InGa5P6 (indium gallium phosphide) (Cm, #8), neutral In-on-P antisite (site 1 of 4), periodic cell with 36 atoms
functional: PBEsol
remark: doubtful
net μ_spin per cell: 0.303 μB
largest single-site spin moment (m_max): 0.019 μB

Mg2Y4GeSb3 (Amm2)
functional: PET-MAD-S 1.6 (machine-learned potential)
shear modulus (VRH average): 36.53 GPa
isotropic Young's modulus in the Voigt–Reuss–Hill (VRH) scheme: 89.29 GPa
maximum zone-centre phonon frequency ω_max of the modelled cell: 216.9 cm⁻¹
E_mix (ref. MgY2Ge2 and MgY2Sb2, both P4/mbm): 18.16 meV atom⁻¹

orthorhombic tridymite (SiO2) (C2221, #20), neutral Si monovacancy, periodic cell with 36 atoms
functional: PBEsol
net μ_spin per cell: 1.999 μB
largest single-site spin moment (m_max): 0.704 μB

Bi2Sb2Se3Te3, neutral Sb monovacancy (next to 1 Se and 5 Te) in a sheet, periodic cell with 20 atoms
functional: PBE
vertical distance between the top and bottom atoms: 7.549 Å
mean outward displacement of first-shell atoms from the defect site: -0.051 Å
maximum host-atom displacement: 1.308 Å

BiSb3Te4Se2, 2D sheet
functional: PBEsol
IP: 5.21 eV

intermetallic ThAu2Al2 (P4/nmm, #129), La at the Th position, 10% La-doped
functional: r2SCAN
density of states within about 0.4 eV of the Fermi energy: 0.416 states/eV per atom

AgO4I (I-42m), (110) surface, 3.7 Å film
functional: PBE
surface formation energy: 0.10 J m⁻²

rhombohedral CrCl3, 2D sheet, 2-layer slab
functional: rev-vdW-DF2
remark: doubtful
conduction-band effective mass: 5.43 m_e

scheelite-type YAsO4, (001) surface plane, 11.1 Å thick
functional: vdW-DF
IP: 7.24 eV

Ge5STe4 (Cm, #8), (010) surface plane, 4.2 Å thick
functional: PBE
CBM depth below vacuum: 3.98 eV

Ga2AlAsSb2 (P3m1), (11-20) surface, 8.6 Å film
functional: PBE
theoretical lowest direct bandgap: 0.902 eV

α-Zn3P2, neutral Li at an interstitial site, periodic cell with 40 atoms
functional: PBE
maximum host-atom displacement: 0.192 Å

Tl3AsSe2S (Cm)
functional: PET-OMAD-S (machine-learned potential)
E_form: -0.26 eV/atom

Si2GeSn (P-6m2, #187), Sb at the Sn position, 1 in every 8 substituted
functional: PET-MAD-S 1.6 (machine-learned potential)
substitution energy E_sub: 0.27 eV

Ga2SeS (P3m1, #156), 2D sheet, 2-layer slab
functional: PBE+D3
CBM depth below vacuum: 3.92 eV

In2Ga3AlN6 (indium gallium aluminum nitride) (Cm, #8)
functional: PBEsol
mean atomic volume: 12.5 Å³/atom

Cs2TeCl6 (Fm-3m, #225), (111) surface plane, 5.8 Å thick
functional: HSE06@PBE
IP: 6.42 eV

MoNbSe4 (molybdenum niobium selenide) (P-6m2, #187), Fe at the Mo position, 1 in every 4 substituted
functional: rev-vdW-DF2
a: 3.379 Å
c-axis length: 12.73 Å
⟨dNN⟩ (dopant site, 6-fold coordination): 2.465 Å
change in cell volume per atom: -1.140 %

B2 ScAg, (110) surface plane, 7.2 Å thick
functional: PBE
density of states within about 0.2 eV of the Fermi energy: 1.173 states/eV per atom

inverse perovskite Sc3InN
functional: PBE
mean atomic volume: 17.9 Å³/atom
experiment: volume 17.60 Å³/atom (diffraction)

orthorhombic PtSi (Pnma), Sn substituting for Si, 12.5% Sn
functional: r2SCAN+rVV10
density of states within about 0.4 eV of the Fermi energy: 0.234 states/eV per atom

W2S3Se (Pmm2, #25), Sb at the W position (site 1 of 4), 12.5% Sb-doped
functional: PBE+D3(BJ)
remark: doubtful
net μ_spin per cell: 0.184 μB
largest single-site spin moment (m_max): 0.036 μB

RuNiAl2 (P4/mmm), (110) surface, 8.4 Å film
functional: PBEsol
work function: 4.90 eV

Janus SnSSe (P3m1), sheet, 2 layers
functional: SCAN
remark: doubtful
IP: 6.67 eV

Cd5SSe4 (R3m, #160), (11-20) surface plane, 8.7 Å thick
functional: SevenNet-l3i5 (machine-learned potential)
surface formation energy: 0.27 J m⁻²

4H-SiC (P63mc, #186), Sb at the Si position (site 2 of 2), (0001)-oriented, in-plane biaxial strain of +1.2%, 1 of 16 sites doped
functional: RPBE
remark: doubtful: it includes the strain energy of another functional's geometry
substitution energy E_sub: 4.76 eV

CdI2 (cadmium iodide), S at the I position in a sheet, biaxial strain ε∥ = +1%, S doping level 12.5%
functional: LDA
net μ_spin per cell: 1 μB
largest single-site spin moment (m_max): 0.353 μB

AlB2-type HfB2, with +1.6% equibiaxial strain applied parallel to (0001)
functional: LAK
density of states within about 0.4 eV of the Fermi energy: 0.085 states/eV per atom

chalcopyrite CuGaSe2 (I-42d), Sn substituting for Ga, 1 in 8
functional: PBE
substitution energy E_sub: 1.23 eV

rock-salt ZrN (Fm-3m), neutral N interstitial, 32-atom cell
functional: r2SCAN
density of states within about 0.4 eV of the Fermi energy: 0.302 states/eV per atom

InGaPAs (P3m1), Ge substituting for Ga (next to 4 As), 1 in 9
functional: MACE-MPA-0 (machine-learned potential)
substitution energy E_sub: 0.98 eV

In3GaAlP4As (Cm, #8)
functional: PBEsol
hole effective mass (harmonic mean over directions): 0.169 m_e
E_mix (ref. Ga4AlP4As and In4AlP4As, both Cm): 8.236 meV atom⁻¹